| formula | symmetry | system | theory | remark | result | experiment |
|---|---|---|---|---|---|---|
| vanadium(IV) selenide | P-3m1, #164 | - | DFT-LDA | not the ground state; doubtful | N(EF) 0.826 states/eV per atom; mean carrier speed at the Fermi energy 3.139 10⁵ m/s | - |
| gadolinium iron silicide Gd₂Fe₁₂Si₇ | P-6, #174 | - | PBE+U | - | ΔHf -0.4 eV per atom | - |
| octalithium plumbate | R-3, #148 | +6.75% shear strain between [1-100] and [0001] | DFT (PBE) | - | CBM effective mass 0.65 m_e | - |
| hafnium zirconium titanium oxide HfZr₂TiO₈ | Pm, #6 | -1.2% biaxial strain in the (001) plane | DFT (PBEsol) | - | volume 11 Å³ per atom | - |
| ordered Ge₀.₇₅Si₀.₂₅O₂ | P2/m, #10 | -0.8% uniaxial strain along [001] | HSE06@PBE | - | theoretical Eg^dir 3.702 eV | - |
| TaNb2N3 | R32 | -1% biaxial strain in the (0001) plane | DFT (PBEsol) | without LO-TO splitting | top zone-centre optical mode 591 cm⁻¹ | - |
| titanium vanadium tin selenide Ti₂VSnSe₈ | P-3m1, #164 | -2.4% biaxial strain in the (0001) plane | DFT (PBE) | - | magnetic moment 0.1 μ_B/atom | - |
| scandium gallium aluminum oxide Sc₂GaAlO₆ | R3, #146 | - | SevenNet-0 (machine-learned potential) | - | min. optical phonon freq. at Γ (imag. as negative) 175.2 cm⁻¹ | - |
| MoSTe | P-3m1, #164 | -3% biaxial strain in the (0001) plane | DFT-LDA | doubtful: the gap is so narrow that the bands may be crossed or inverted | theoretical Eg^dir 1.178 eV | - |
| LaBiAl2O6 | P4/mmm | - | WC | doubtful: it includes the strain energy of another functional's geometry | ΔHf -2.7 eV per atom | - |
| ScTeCl | - | sheet, +2% uniaxial strain along a shortest lattice vector, other dimensions held | DFT (PBEsol) | - | CBM effective mass 0.86 m_e | - |
| Sb₂Se₂Te | - | isolated sheet, +3% biaxial strain in its plane | DFT (PBE) | doubtful | electron affinity χ 4.8 eV | - |
| GeBrI | - | isolated sheet, +0.5% biaxial strain in its plane | HSE06@PBE | - | theoretical Eg^dir 3.512 eV | - |
| NbSnBaKO₆ | F-43m, #216 | - | HSE06@PBE | - | theoretical band gap 5.1 eV | - |
| ordered NiGe₀.₅Si₀.₅ | P2₁, #4 | +1% biaxial strain in the (001) plane | DFT (PBEsol) | - | DOS within ~0.2 eV of EF 0.359 states/eV per atom; energy relative to the unstrained structure 1.122 meV atom⁻¹; average in-plane normal stress (+ tensile, − compressive) 1.561 GPa | - |
| Al₂CS | R3m, #160 | - | DFT-LDA | - | CBM effective mass 0.32 m_e | - |
| intermetallic NaSn₅ | P-42₁m, #113 | - | PET-OMat-S (machine-learned potential) | - | volume 31 Å³ per atom | - |
| cesium strontium bromide | Pnma, #62 | +2% biaxial strain in the (001) plane | PBE0@PBE | - | theoretical band gap 6.3 eV | - |
| ordered AlAs₀.₅Sb₀.₅ | P3m1, #156 | - | PET-OMat-S (machine-learned potential) | - | bulk modulus K 57 GPa | - |
| rock-salt GeS | Fm-3m | - | LDA (VWN)+SOC | doubtful: the gap is so narrow that the bands may be crossed or inverted | theoretical Eg^dir 0.072 eV | GeS (Pnma): smallest direct gap = 1.7 eV (single crystal, 20 K, photoreflectance) |
| Sc2HfCoB4 | C2/m | - | DFT (PBE) | - | magnetic moment 0.0 μ_B/atom | - |
| rocksalt caesium fluoride | - | +2% biaxial strain in the (001) plane | PBEsol+D3 | - | min. optical phonon freq. at Γ (imag. as negative) 91.59 cm⁻¹ | - |
| lanthanum gold aluminum selenide La₂AuAlSe₅ | P3m1, #156 | - | DFT (PBEsol) | doubtful: it includes the strain energy of another functional's geometry | ΔHf -1.1 eV per atom | - |
| HgSbS₂ | R-3m, #166 | - | r2SCAN meta-GGA | - | DOS within ~0.2 eV of EF 0.475 states/eV per atom; mean carrier speed at the Fermi energy 6.440 10⁵ m/s | - |
| barium mercury aluminum oxide Ba₂HgAl₂O₆ | R-3m, #166 | - | DFT (PBEsol) | - | density ρ 5.709 g/cm³; ⟨dNN⟩ 1.947 Å; unit-cell edge length a 5.894 Å; c-axis lattice parameter 18.13 Å; mean distance d_avg of the 3 nearest atoms from the Al site 1.704 Å | - |
| α-tungsten hemicarbide | P-3m1, #164 | +1.6% biaxial strain in the (0001) plane | DFT (PBEsol) | - | min. optical phonon freq. at Γ (imag. as negative) 140.3 cm⁻¹ | - |
| CsNaF2 | R-3m | - | DFT (PBEsol) | - | c33 57.11 GPa; c44 18.85 GPa | - |
| TlSe-type thallium indium sulfide | - | - | PET-OMAD-S (machine-learned potential) | - | volume 25 Å³ per atom | TlInS2 (P63/mmc): volume = 23.63 Å³/atom (diffraction) |
| ZnTe | F-43m | - | AM05 | doubtful | mean clamped-ion dielectric constant 9.140 | electronic permittivity = 7.28 (300 K) |
| intermetallic KCo₂Mg₉ | P6/mmm, #191 | - | MACE-MPA-0 (machine-learned potential) | - | min. optical phonon freq. at Γ (imag. as negative) 51.30 cm⁻¹ | - |
| intermetallic AgCuCoSn | F-43m, #216 | - | DFT (PBEsol) | - | DOS within ~0.2 eV of EF 0.695 states/eV per atom; mean carrier speed at the Fermi energy 4.586 10⁵ m/s; spin polarization P close to the Fermi level -28.46 %; maximum spin magnetic moment on a single atom 0.532 μB | - |
| gold | - | - | DFT-LDA | - | DOS within ~0.2 eV of EF 0.279 states/eV per atom; mean carrier speed at the Fermi energy 13.48 10⁵ m/s | - |